First-principles data

Task: estimate the WC result for Ti6GeSi (P-6m2).
Answer: theoretical band gap E_g 0.0 eV

Task: estimate the GGA-PBEsol result for Al3NPAs (Imm2) (at 7.5 GPa).
Answer: theoretical band gap E_g 0.6 eV

Q: What does HSE06 hybrid DFT give for AgCu5 (#123) (uniaxial [110] strain of +1.5%)?
A: The theoretical band gap E_g is 0.0 eV.

Task: estimate the DFT-LDA result for MgCd2S3 (#119) (uniaxial [001] strain of +1.5%).
Answer: theoretical band gap E_g 1.6 eV

Q: What does HISS give for Ga6N2P3As (#156)?
A: The theoretical band gap E_g is 0.0 eV.

Q: What does r²SCAN+rVV10 give for Cu3Ir (#139)?
A: The theoretical band gap E_g is 0.0 eV.

Q: What does HSE06 hybrid DFT give for Zn2Sb2O7 (#12)?
A: The theoretical band gap E_g is 3.4 eV.

Experiment gives unstrained CoAl (Pm-3m) a band gap of 0 eV (metallic, no gap).
Task: estimate the HSE06 hybrid DFT result for B2 CoAl (#221) (biaxial ε_∥ = +2%, (111) plane).
Answer: theoretical band gap E_g 0.0 eV

Task: estimate the GGA-PBEsol result for BaSrCl4 (#123) (remark: doubtful: two programs disagree under PBEsol).
Answer: theoretical band gap E_g 5.1 eV

Q: What does rMGGAC give for BiRhCl6 (C2) (on the lattice of BiRhBr6)?
A: The theoretical band gap E_g is 2.1 eV.

Q: What does vdW-DF-cx give for Ba2Sn3O8 (C2/m) (+1.5% biaxial strain in the (001) plane)?
A: The theoretical band gap E_g is 2.2 eV.

Q: What does rev-vdW-DF2 give for Hg3As2I2 (C2/m) (at 3 GPa)?
A: The theoretical band gap E_g is 0.0 eV.

Q: What does r2SCAN meta-GGA give for Ga3PSb2 (#156) (strained +4.5% in shear between [0001] and [11-20])?
A: The theoretical band gap E_g is 0.0 eV.

Task: estimate the HSEsol result for ScRhNiCd (#216).
Answer: theoretical band gap E_g 0.0 eV

Task: estimate the SCAN+rVV10 result for Be2Si2Bi3Sb (#5).
Answer: theoretical band gap E_g 0.3 eV

Task: estimate the r²SCAN-L result for Zr3InC (#221).
Answer: theoretical band gap E_g 0.0 eV

Q: What does HSE06 hybrid DFT give for ZnHgSnGeP4 (#82)?
A: The theoretical band gap E_g is 1.3 eV.

Q: What does HSE12s give for Zr3WSi2 (Fmm2)?
A: The theoretical band gap E_g is 0.0 eV.

Q: What does HSE06 hybrid DFT give for Mg5Ag3 (#65)?
A: The theoretical band gap E_g is 0.0 eV.

Task: estimate the HSE06 hybrid DFT result for PInO3 (#36).
Answer: theoretical band gap E_g 4.1 eV

Q: What does r2SCAN meta-GGA give for GeSiN2O (#8)?
A: The theoretical band gap E_g is 4.4 eV.

Q: What does HSE06 hybrid DFT give for Al7AsSb6 (#160)?
A: The theoretical band gap E_g is 1.1 eV.

Task: estimate the r²SCAN+rVV10 result for NaAuF2 (#194).
Answer: theoretical band gap E_g 0.3 eV

Q: What does N12-SX give for CsZnAs (P4/nmm)?
A: The theoretical band gap E_g is 0.4 eV.

Task: estimate the HSE06 hybrid DFT result for VCu3 (#139) (cell parameters taken from VNi3).
Answer: theoretical band gap E_g 0.0 eV

Task: estimate the GGA-PBEsol result for Ta6C5 (#12) (biaxial ε_∥ = +2%, (001) plane).
Answer: theoretical band gap E_g 0.0 eV

Measurements on CuC2N2S2 (P-1) find a band gap of 1.3 eV (triclinic chain structure, powder, diffuse reflectance).
Q: What does HISS give for CuC2N2S2 (#2) (remark: not the ground state)?
A: The theoretical band gap E_g is 2.4 eV.

Q: What does HSE06 hybrid DFT give for HfPb2GeO8 (#71) (cell parameters taken from HfSn2GeO8)?
A: The theoretical band gap E_g is 2.5 eV.

Task: estimate the HSE06 hybrid DFT result for BaTiNb2O8 (#164) (uniaxial [11-20] strain of +1.5%).
Answer: theoretical band gap E_g 4.5 eV

Task: estimate the optB86b-vdW result for tetragonal SiS2 (I-42d) (+3.38% shear strain between [110] and [001]).
Answer: theoretical band gap E_g 2.9 eV

In experiments on unstrained MgSiN2 (wurtzite-type superstructure, orthorhombic, Pna21), the band gap is 5.6 eV (powder, X-ray absorption and emission spectroscopy).
Task: estimate the HSE06 hybrid DFT result for MgSiN2 (R3m) (on the lattice of MgGeN2).
Answer: theoretical band gap E_g 2.3 eV

Q: What does DFT-LDA give for VTaNbC3 (#44)?
A: The theoretical band gap E_g is 0.0 eV.